Computed values

Al3 La1 Pd4 (R-3m) was studied in HISS, where its lowest optical phonon at the zone centre (negative if imaginary) equals 77.13 cm⁻¹. Within r²SCAN+D3(BJ), Al1 Ga1 O8 V2 (Cm) is found to have a calculated band gap of 2.6 eV. Within r²SCAN, ordered ScTe$_{1.75}$Se$_{0.25}$ (Cm) is found to have a density of states within about 0.4 eV of the Fermi level of 0.324 states/eV per atom, a shear modulus (Hill average) of 26.50 GPa, a Young's modulus (Hill average) of 68.32 GPa, a highest zone-centre vibration of the computed cell of 238.0 cm⁻¹, an energy of mixing from ScTe2 and ScSe2 in the Immm structure of 15.22 meV/atom and a Poisson's ratio (Hill average) of 0.289. Within GGA-PBEsol, beryllium nitride (P6$_3$/mmc) is found to have a calculated band gap of 3.2 eV. In experiments on Be3N2 (Ia-3), the band gap is 3.8 eV (film, ellipsometry). Within PBEsol+DMFT, Cu2 Mn1 Se4 Si1 (I-42m) is found to have a largest lasting moment of a d shell in the paramagnet of 4.822 μB and a largest instantaneous moment of a d shell of 4.841 μB. Within GGA-PBEsol, Al3 As1 Ga2 P4 (Imm2) (+2.4% biaxial strain parallel to (010), zero out-of-plane strain) is found to have a lowest optical phonon at the zone centre (negative if imaginary) of 75.16 cm⁻¹, a mean electronic relative permittivity of 9.717 and a long-wavelength refractive index (mean over directions) of 3.117. CdSn3O4 (Amm2) was studied in r²SCAN, where its density of states within about 0.2 eV of the Fermi level equals 0.036 states/eV per atom. Within MACE-MPA-0 (machine-learned potential), Sr2Hf3O8 (C2/m) is found to have a volume of 15 Å³ per atom. Within GGA-PBEsol, Ni3In2Ge (P6/mmm) (-0.8% biaxial strain in the (11-20) plane) is found to have a strain normal to the (11-20) plane of 0.759 %. Within BLYP, β-lithium aluminide (Fd-3m) ((110) in-plane biaxial strain of +2.25%) is found to have a density of states within about 0.2 eV of the Fermi level of 0.181 states/eV per atom, a mean Fermi velocity of 5.379 10⁵ m/s, an energy relative to the unstrained cell of 5.028 meV/atom and a mean in-plane stress, positive in tension of 2.130 GPa. Within PET-OMAD-S (machine-learned potential), palladium (R-3m) is found to have a volume of 15 Å³ per atom. Experimentally, Pd (Fm-3m) has a volume of 14.71 Å³/atom (diffraction). Cu3Au-type Ni$_3$In (uniaxial strain ε = +1.2% along [001]) was studied in r²SCAN (remark: without LO-TO splitting), where its highest zone-center phonon frequency equals 256 cm⁻¹. Ag1 Cd5 (P-6m2) was studied in vdW-DF-cx (remark: doubtful), where its density of states within about 0.2 eV of the Fermi level equals 0.229 states/eV per atom. Pt1 S1 Se1 (C2/m) was studied in rev-vdW-DF2, where its lowest optical phonon at the zone centre (negative if imaginary) equals 96.03 cm⁻¹. Cs3 Po2 Se2 Ta1 (Fmm2) was studied in GGA-PBEsol (remark: doubtful), where its hole mass (harmonic mean over directions) equals 1.063 m_e. ordered Sc$_{0.5}$Al$_{0.5}$N (P4/mmm) (at 1.5 GPa) was studied in GGA-PBEsol, where its lowest optical phonon at the zone centre (negative if imaginary) equals 193.2 cm⁻¹. Within PET-OMat-S (machine-learned potential), Hg5SSe3Te (Imm2) is found to have a formation energy of -0.2 eV per atom. Within HSE, Al2 As2 Cs2 S1 (C2/m) (at 4 GPa) is found to have a volume of 27 Å³ per atom. In1 Pd3 Pt4 (I4/mmm) was studied in HSE, where its density of states within about 0.2 eV of the Fermi level equals 0.904 states/eV per atom. Ag1 Mg1 Sc4 (P4/mmm) was studied in MACE-MPA-0 (machine-learned potential), where its bulk modulus equals 50 GPa. Al3 In3 P5 Sb1 (P3m1) was studied in LDA, where its volume equals 24 Å³ per atom. nickel monosilicide (Pmmn) was studied in WC, where its density of states within about 0.2 eV of the Fermi level equals 0.277 states/eV per atom and its mean Fermi velocity equals 5.791 10⁵ m/s. Within PET-OMat-S (machine-learned potential), ordered Sn$_{0.1}$Si$_{0.3}$Ge$_{0.6}$ (Cm) (at 4 GPa) is found to have a lowest optical phonon at the zone centre (negative if imaginary) of 59.94 cm⁻¹. Be1 Hg1 Mg2 S4 (R3m) was studied in GGA-PBEsol (remark: without LO-TO splitting), where its highest zone-center phonon frequency equals 620 cm⁻¹. Within PBE0, 3R-MoSSe is found to have a calculated band gap of 2.0 eV. As measured, MoSSe (P3m1) has an optical gap of 1.68 eV (film, 1 layer, photoluminescence). Al1 Na1 O6 Pb2 (R3) was studied in HSE, where its formation energy equals -1.5 eV per atom. Hf1 Mo1 Rh1 Ta1 (P4mm) was studied in SCAN, where its volume equals 17 Å³ per atom. Within PET-OMAD-S (machine-learned potential), Zn5GaSn (P4/mmm) is found to have a lowest optical phonon at the zone centre (negative if imaginary) of 23.48 cm⁻¹. RhPTe (P213) was studied in GGA-PBEsol, where its elastic constant C44 equals 74.14 GPa, its Poisson's ratio (Hill average) equals 0.251, its longitudinal speed of sound in a polycrystal equals 5.838 km/s, its transverse speed of sound in a polycrystal equals 3.368 km/s and its elastic Debye temperature equals 424.2 K. Within LDA, ordered Sr$_{0.8}$Ca$_{0.2}$O (I4/m) is found to have a volume of 16 Å³ per atom. Within SevenNet-0 (machine-learned potential), Mg2YPd2 (I4/mmm) is found to have a lowest optical phonon at the zone centre (negative if imaginary) of 73.30 cm⁻¹. HfO2 (P42/nmc) was studied in LDA, where its mean electronic relative permittivity equals 5.170, its long-wavelength refractive index (mean over directions) equals 2.274 and its birefringence (extraordinary less ordinary index) equals -0.096. Measurements on HfO2 (phase not stated) find an electronic permittivity of 4 (from refractive index squared) and a refractive index of 1.95 (infrared).